r2SCAN0 gives rock-salt TiC [Fm$\bar{3}$m, No. 225] a bulk elastic modulus of 284 GPa. When it is measured, the bulk modulus is 254 GPa.
r2SCAN+D3 gives Cs3Bi2I6Cl3 [P-3m1] an a-axis length of 8.267 angstrom and a unit cell dimension c of 9.988 angstrom. Experimentally, Cs3Bi2I6Cl3 (P-3m1) has a = 8.244, c = 10.034 Å (trigonal layered <111> halide perovskite, 300 K, synchrotron powder XRD refinement).
vdW-DF-cx predicts that GdB$_6$ [Pm$\bar{3}$m, No. 221] has a m$_{spin}$(Gd) of 6.78 μB. In experiments on it, the ordered moment is 6.9 μB (for Gd, by neutron diffraction).
rVV10 gives paraelectric SbSI a stiffness matrix element C33 of 31.3 GPa, a stiffness matrix element C44 of 18.7 GPa and a stiffness matrix element C66 of 5.8 GPa.
r2SCAN+D4 predicts that CaZn$_2$ [Imma, No. 74] has a mean atomic volume of 20.4 Å³ per atom.
rev-vdW-DF2 gives TlAgTe$_2$ [I$\bar{4}$m2, No. 119] a ΔE$_f$ of -0.02 eV per atom. As measured, it has a formation enthalpy of -62.1 kJ/mol (298 K, EMF).
PBE0 gives rhombohedral V$_2$O$_3$ a G$_{iso}$ of 97.5 GPa, an E$_{iso}$ of 256 GPa, an aggregate Poisson's ratio of 0.313, a stiffness matrix element C11 of 357 GPa, a stiffness matrix element C12 of 157 GPa and a stiffness matrix element C13 of 167 GPa. As measured, V2O3 (R-3c) has a shear modulus of 81.2 GPa (α-Al2O3 type (trigonal), single crystal, 298 K, Hill average, ultrasonic pulse), a Poisson's ratio of 0.294 (α-Al2O3 type (trigonal), single crystal, 298 K, Hill average, ultrasonic pulse), a C11 of 216 GPa (trigonal, single crystal, 293 K, ultrasonic), a C12 of 71 GPa (trigonal, single crystal, 293 K, ultrasonic) and a C13 of 150 GPa (high-temperature metallic phase, 273 K).
vdW-DF3-opt2 gives K$_3$SmGa$_3$B$_{12}$S$_{12}$I [P6$_3$22, No. 182] a mean atomic volume of 20.7 Å³ per atom. In experiments on K3SmGa3B12S12I (P6322), the volume is 21.05 Å³/atom (293 K, diffraction).